DFT (LDA) predicts that a 2D slab of WMoS4 in C2/m, No. 12 (number of layers: 2) has a computed band gap of 1.2 eV. In experiments on WMoS4 (alloy, P63/mmc), the optical gap is 1.87 eV (1 layer, reflectance contrast at room temperature).

DFT-PBEsol predicts that the (001) surface of HAlO2 in Pa-3 (4.8 Å film) has a distance between the film's outermost nuclei of 3.659 Å and a shortest distance between two atoms of 1.000 Å.

RPBE predicts that the (100) surface of ZrTiSi2 in Pmn21 (5.6 Å film) has a work function of 3.8 eV.

PET-OMAD-S (machine-learned potential) predicts that the (100) surface of Cd3SSe2 in I-4m2 (8.6 Å film) has a surface energy of 0.4 J/m².

DFT-PBEsol gives Ge2SnSiO8 in P1, No. 1 a formation energy of -1.9 eV per atom.

DFT (r2SCAN) predicts that a neutral C vacancy defect (site 4 of 6) in HfSiC2 in P3m1, No. 156 (36-atom supercell, referenced to the pure elements) has a formation energy of 2.2 eV.

PW91 gives a (11-20) slab of wurtzite MgTe (16.0 Å thin film) an electron affinity of 3.3 eV.

DFT-PBE gives a neutral Ni interstitial in PdNiGe2 in Pmn21, No. 31 (32-atom simulation cell) a density of states within about 0.4 eV of the Fermi level of 0.311 states/eV per atom.

DFT-PBE gives a (11-20) slab of PtPdSi4 in R-3m, No. 166 (8.7 Å thin film) a work function of 4.6 eV.

SevenNet-0 (machine-learned potential) gives LiCuAgTeS3I in P1 a formation energy of -0.4 eV per atom.

DFT-PBE gives a neutral Cu interstitial defect in HgZnS2 in P63mc, No. 186 (32-atom simulation cell) a computed widest gap near the Fermi level of 0.227 eV and a computed gap between filled and empty levels of 0.000 eV.

WC gives a neutral N interstitial in InAlN2 in P3m1, No. 156 (36-atom supercell, referenced to the pure elements) (remark: doubtful: it includes the strain energy of another functional's geometry) a formation energy of 2.7 eV.

DFT-PBE predicts that a neutral Mn vacancy defect in Ruddlesden-Popper Sr2MnO4 (28-atom supercell, referenced to the pure elements) (remark: doubtful: it includes the strain energy of another functional's geometry) has a formation energy of 8.5 eV.

hybrid DFT (HSE06) gives a 2D slab of ZrSnS4 in P2/m, No. 10 (1 layer thick) a computed smallest direct gap of 1.799 eV.

DFT-PBEsol gives Pt substituting for Ag (site 3 of 4) in AuAg9In2 in P4/mmm (11.1% Pt) a density of states within about 0.4 eV of the Fermi level of 0.318 states/eV per atom.

DFT-PBE predicts that the (100) surface of CaBe2Ge2 in P4/nmm (10.1 Å film) has a computed band gap of 0.0 eV.